1. diamond (C), (110) slab, slab thickness 6.3 Å, H-passivated: PBE calculated smallest direct gap 2.271 eV [experiment: bulk C (diamond, Fd-3m): smallest direct gap 7.3 eV (298 K)]
2. In4Se3S [C2/m], two-dimensional crystal, 2L: HSE06@PBE calculated smallest direct gap 1.871 eV
3. TaYO4(100) surface [I-4m2], t_film = 8.0 Å: HSE06@PBE calculated smallest direct gap 5.825 eV [experiment: bulk TaYO4 (C2/c): optical gap 5.0 eV (single crystal, absorption edge from Tauc plots of polarized transmittance)]
4. InSbSeTe2 [R3m], sheet, 3 layers: HSE06 calculated smallest direct gap 0.935 eV